Simulation summary

Na2HgSe2 (sodium mercury selenide) [P3m1, No. 156] by r2SCAN+rVV10 => ΔE_f -0.86 eV/atom
FeO(OH) [P1] by r2SCAN => E_compound − E_competing phases 79 meV per atom
potassium calcium trifluoride [R3c, No. 161] by PBE0 => ΔE_f -3.58 eV/atom
RbK3Br4 (rubidium potassium bromide) [Pm-3m, No. 221] by r2SCAN+rVV10 => ΔE_f -1.97 eV/atom
BeGaAsTe [P1, No. 1], gap: HSE06, wavelength: 589, thickness: 500 by r2SCAN with independent particles and HSE06's gap => ε_∞ (IPA) 8.69
Ti4Ni3Rh [Im-3m] by r2SCAN => volume per atom 13.8 Å^3/atom
hafnium zirconate [I-4m2, No. 119] by r2SCAN => E_compound − E_competing phases 41 meV per atom
intermetallic GdCoGa [Pnma, No. 62] by r2SCAN => volume per atom 18.4 Å^3/atom; vs measured: volume 18.45 Å³/atom (diffraction)
OsPt4InSi (osmium platinum indium silicide) [P4/mmm, No. 123] by r2SCAN => total magnetic moment per atom 0.00 μ_B/atom
intermetallic Mn2Fe2Cu [P4/nmm, No. 129] by r2SCAN => volume per atom 12.7 Å^3/atom
Fe3Te3O14 [P1, No. 1] by r2SCAN+U (remark: the magnetic order is undecided) => total magnetic moment per atom 0.20 μ_B/atom
SrF2 [Pnma] by r2SCAN+rVV10 => total magnetic moment per atom 0.00 μ_B/atom
Ti6O3Te4I2 [Immm, No. 71] by r2SCAN+D4 => total magnetic moment per atom 0.01 μ_B/atom
U4Os7Ge6 [Im-3m] by PBE => max. atomic moment 0.97 Bohr magnetons, μ_0M 0.14 T, abs(P(E_F)) 55 %, energy of the lowest non-ferromagnetic order relative to the ferromagnetic state 6 meV per magnetic atom
B5PSe2S2 [P3m1, No. 156] by HSE06 => theoretical minimum direct band gap 3.57 eV
magnesium fluosilicate [P312, No. 149] by the Bethe-Salpeter equation (on r2SCAN's bands) => Bethe-Salpeter binding energy E_b of the first singlet exciton 1.844 eV, energy separation from S_1 to the first bright excitonic state 0.000 meV, total oscillator strength of the lowest bright exciton 0.14 per nm³, lowest bright exciton oscillator strength for optimally polarised light 0.2 per nm³, exciton singlet–triplet splitting 324.0 meV
molybdenum(III) chloride [C2/m, No. 12] by HSE06 => volume per atom 28.0 Å^3/atom; vs measured: MoCl3 (C2/c): volume 22.32 Å³/atom (diffraction)
KZn4P3 (potassium zinc phosphide) [P4/mmm, No. 123] by r2SCAN+rVV10 => volume per atom 19.6 Å^3/atom; vs measured: KZn4P3 (R-3m): volume 20.19 Å³/atom (200 K, diffraction)
LaPd2Ge2 (lanthanum palladium germanide) [I4/mmm, No. 139] by r2SCAN => theoretical density 8.48 g/cc, E_compound − E_competing phases -26 meV per atom, atomisation energy per atom 4.86 eV/atom, density of states at the Fermi level 0.52 per eV per atom
Co3PdN (cobalt palladium nitride) [Pm-3m, No. 221], transition: Curie by PBE linear response, Monte Carlo => T_C from linear-response J_ij 835 K
orthorhombic perovskite NaVF3 by r2SCAN+U+rVV10 => max. atomic moment 2.26 Bohr magnetons, μ_0M 0.00 T, energy of the lowest non-ferromagnetic order relative to the ferromagnetic state -4 meV per magnetic atom
LiCd4As3 [Imm2] by r2SCAN => total magnetic moment per atom 0.00 μ_B/atom
LaWO4Br [P-1, No. 2] by HSE06 => theoretical band gap E_g 3.84 eV
TiVMo2C4 [P-3m1] by r2SCAN => max. atomic moment 0.62 Bohr magnetons, μ_0M 0.00 T, abs(P(E_F)) 0.0 %, energy of the lowest non-ferromagnetic order relative to the ferromagnetic state -2 meV per magnetic atom